Computed values

Formula & Symmetry & System & observed & Theory & Remark & Result \\
\hline
InGa$_2$As$_3$(100) surface & Imm2 & slab thickness = 10.2 Å & - & DFT-PBEsol & - & VBM depth below vacuum 4.92 eV \\
wurtzite ZnTe(10$\bar{1}$0) surface & - & slab thickness = 3.7 Å & ZnTe (F-43m): surface energy 0.56 J/m² ((110) face, fracture energy, fracture experiments) & DFT-PBEsol & - & surface energy σ 0.27 J m-2 \\
PdPtS$_2$ & I4$_1$22 & - & - & PET-OMat-S (machine-learned potential) & - & bulk elastic modulus 102 GPa \\
CoWP & Pnma & - & - & rev-vdW-DF2 & doubtful: it includes the strain energy of another functional's geometry & formation energy per atom -0.46 eV atom⁻¹ \\
ordered In$_{0.75}$Al$_{0.25}$N & Pm & - & - & DFT-PBE & - & volume 14.5 Å^3/atom \\
PbSnSeTe(11$\bar{2}$0) surface & R3m & slab thickness = 6.6 Å & - & DFT-r2SCAN & - & VBM depth below vacuum 4.58 eV \\
W2MoS5Se & Cm & sheet, 1 layer & - & PBE+D3(BJ) & - & cleavage energy 0.55 J m-2 \\
ordered Hf$_{0.5}$Zr$_{0.5}$ & C2/m & - & - & DFT-PBE & - & mass density 9.769 g/cm^3; mean nearest-neighbor separation 3.142 angstrom; cell parameter a 11.63 angstrom; length of lattice vector b 3.217 angstrom; c lattice constant 5.578 angstrom; angle β between the conventional lattice vectors a and c 118.5 deg \\
Fe$_2$Pd$_3$Pt$_3$ & Fmm2 & - & - & SevenNet-l3i5 (machine-learned potential) & - & volume 14.7 Å^3/atom \\
ordered Ge$_{0.5}$Sn$_{0.5}$S$_{0.5}$Te$_{0.5}$(11$\bar{2}$0) surface & R3m & slab thickness = 4.2 Å & - & DFT (LDA) & - & electron affinity χ 4.07 eV \\
KO$_3$Cl & - & (010)-cut slab, ≈8 Å thick, O → S substitution at the outermost O sites & - & DFT-r2SCAN & - & VBM depth below vacuum 6.42 eV \\
NiZnSe$_2$ & R$\bar{3}$m & (0001) biaxial strain ε = -1.6% (a {111} plane of the underlying cubic structure) & - & DFT-PBE & - & cell parameter a 3.573 angstrom; c lattice constant 18.57 angstrom \\
Si$_3$Ge$_2$Sn & P3m1 & substitutional Sb on the Sn site (Sb$_{Sn}$), 1/4 substitution & - & MACE-MPA-0 (machine-learned potential) & - & substitutional energy 0.27 eV \\
ordered Ge$_{0.5}$Si$_{0.5}$O$_2$ & P2$_1$/c & - & - & DFT-PBEsol & - & volume 8.7 Å^3/atom \\
1T-VTe2 & P-3m1 & sheet, 1 layer & - & DFT-PBE & - & net spin moment 0.24 Bohr magnetons per atom \\
L12 Pd$_3$Au & - & - & - & DFT-PBE & - & polarization-averaged intraband plasma energy 6.078 eV; orientation-averaged ρλ product 7.038 10⁻¹⁶ Ω m² \\
Sn$_2$PtSSe$_5$ & Cm & free-standing 2D crystal, 1-layer & - & PBE+D3(BJ) & doubtful & VBM depth below vacuum 6.00 eV \\
HfZrCN(11$\bar{2}$0) surface & R3m & slab thickness = 6.5 Å & - & DFT-PBEsol & - & density of states within about 0.2 eV of the Fermi energy 0.483 states/eV per atom \\
Ti$_2$AlC MAX phase & P6$_3$/mmc & neutral vacancy on the Al sublattice (V$_{Al}$), 32 atoms per supercell, pure elements as reference & - & DFT-PBE & - & defect formation energy 2.87 eV \\
Ti$_3$CN$_2$ & P$\bar{3}$m1 & - & - & PET-MAD-S 1.6 (machine-learned potential) & - & formation energy per atom -1.71 eV atom⁻¹ \\
Cd3SSeTe & P3m1, trigonal & antimony-for-tellurium substitution (Sb_{Te}), 1 out of 4 & - & DFT-PBEsol & - & substitutional energy 1.29 eV \\
Mg$_3$P$_2$O$_8$ & R$\bar{3}$m & - & Mg3P2O8 (farringtonite, P21/c): formation enthalpy -3780.7 kJ/mol, or -3.0141 eV/atom (298 K) & DFT-PBE & - & formation energy per atom -2.35 eV atom⁻¹ \\
YNi$_2$P$_2$ & I4/mmm & - & - & PET-OMat-S (machine-learned potential) & - & formation energy per atom -1.03 eV atom⁻¹ \\
layered Li$_2$MnO$_3$ & - & substitutional P on the O site (P$_{O}$) (site 2 of 2), 1/18 substitution & undoped Li2MnO3 (C2/m): band gap 2.17 eV (powder, diffuse reflectance) & DFT-PBEsol & doubtful & calculated largest energy gap near the Fermi level 0.440 eV \\